With PET-OMat-S (machine-learned potential), we obtain for Cu2Zn3 [Fdd2, No. 43] an E_f of -0.06 eV per atom. In experiments on Cu2Zn3 (phase not stated), the formation enthalpy is -16 kcal/mol (298 K).
Calculations on ZrTi2NiSi4 [Pm, No. 6] with vdW-DF (remark: doubtful: it includes the strain energy of another functional's geometry) yield an E_f of -0.43 eV per atom.
Calculations on Zr4Ti4Cu3Ag [I4mm] with PBEsol yield an E_f of -0.06 eV per atom.
With r2SCAN+D3(BJ), we obtain for ordered Bi2S0.5Te0.5Se2 [Cm, No. 8] an E_f of -0.41 eV per atom.
With r2SCAN+SOC, we obtain for ScPt2Si2 [P4/nmm] (remark: doubtful: it includes the strain energy of another functional's geometry) an E_f of -1.02 eV per atom.
With MS-PBEl, we obtain for D03 V3Al (remark: doubtful: it includes the strain energy of another functional's geometry) an E_f of -0.12 eV per atom.
Calculations on Co8Al3B [P422, No. 89] with r²SCAN yield an E_f of 0.03 eV per atom.
With optB88-vdW, we obtain for Sc3Pt2Ga3 [P-62m] (remark: doubtful: it includes the strain energy of another functional's geometry) an E_f of -0.92 eV per atom.
Calculations on Ta4Ga2N [Pbam, No. 55] with PBEsol yield an E_f of -0.54 eV per atom.
Calculations on Zr4VIrGa2 [I4/mmm, No. 139] with r²SCAN yield an E_f of -0.50 eV per atom.
With PBEsol, we obtain for ordered Ta0.25Nb0.75W2 [Cm, No. 8] an E_f of -0.08 eV per atom.
With HSE06, we obtain for RbAg3Te2 [C2/m] (remark: doubtful: it includes the strain energy of another functional's geometry) an E_f of -0.49 eV per atom.
Calculations on Nb2CoPtGe2 [Pmc2_1, No. 26] with PBEsol yield an E_f of -0.58 eV per atom.
With r2SCAN+SOC, we obtain for CaPtAl4 [Cmcm] an E_f of -0.66 eV per atom.
With r2SCAN+SOC, we obtain for Ca4Au5In [P4/mmm, No. 123] (remark: doubtful: it includes the strain energy of another functional's geometry) an E_f of -0.72 eV per atom.
With HSE06, we obtain for Ca5PdAg4 [P4/mmm, No. 123] (remark: doubtful: it includes the strain energy of another functional's geometry) an E_f of -0.35 eV per atom.
With r2SCAN-L, we obtain for SnO2 [P6_322, No. 182] an E_f of -1.34 eV per atom. Experiment gives SnO2 (P42/mnm) a formation enthalpy of -580.9 kJ/mol (298 K, Barin thermochemical tables).
Calculations on CoIn3 [P4_2/mnm, No. 136] with r²SCAN yield an E_f of -0.02 eV per atom.
With r2SCAN+D3(BJ), we obtain for Li2HfCl6 [R-3, No. 148] an E_f of -2.18 eV per atom.
Calculations on TiCu2 [Cmcm, No. 63] with WC (remark: doubtful: it includes the strain energy of another functional's geometry) yield an E_f of -0.11 eV per atom.
With PBEsol, we obtain for MgPb3S4 [R-3m, No. 166] an E_f of -0.75 eV per atom.
With PET-OMat-S (machine-learned potential), we obtain for SrPtIn [P2_13, No. 198] an E_f of -0.69 eV per atom.
With PBEsol, we obtain for Ti7Mn2 [C2/m, No. 12] an E_f of -0.15 eV per atom.
With r2SCAN+rVV10, we obtain for Si2GeSb3Te9 [Cm, No. 8] (remark: doubtful: it includes the strain energy of another functional's geometry) an E_f of -0.01 eV per atom.
With PET-OMAD-S (machine-learned potential), we obtain for BaAu2GaAl [I-4m2, No. 119] an E_f of -0.58 eV per atom.
With PET-OMat-S+D3(BJ) (machine-learned potential), we obtain for BiSbSTeSe [Cm, No. 8] an E_f of -0.28 eV per atom.
Calculations on Co2Ge3O8 [C2/m] with r²SCAN yield an E_f of -1.57 eV per atom.
With r²SCAN, we obtain for HfTiV10 [C2/m] an E_f of 0.09 eV per atom.
With N12, we obtain for LiRuO3 [C2/m] an E_f of -1.19 eV per atom.
With HSE06, we obtain for Fe2IrAl3 [P4/mmm] (remark: doubtful: it includes the strain energy of another functional's geometry) an E_f of -0.39 eV per atom.
Calculations on Ca2Mg3Y [P4/mmm, No. 123] with r2SCAN+D3(BJ) yield an E_f of -0.09 eV per atom.
With TM, we obtain for In5GaSb6 [C2, No. 5] (remark: doubtful: it includes the strain energy of another functional's geometry) an E_f of -0.03 eV per atom.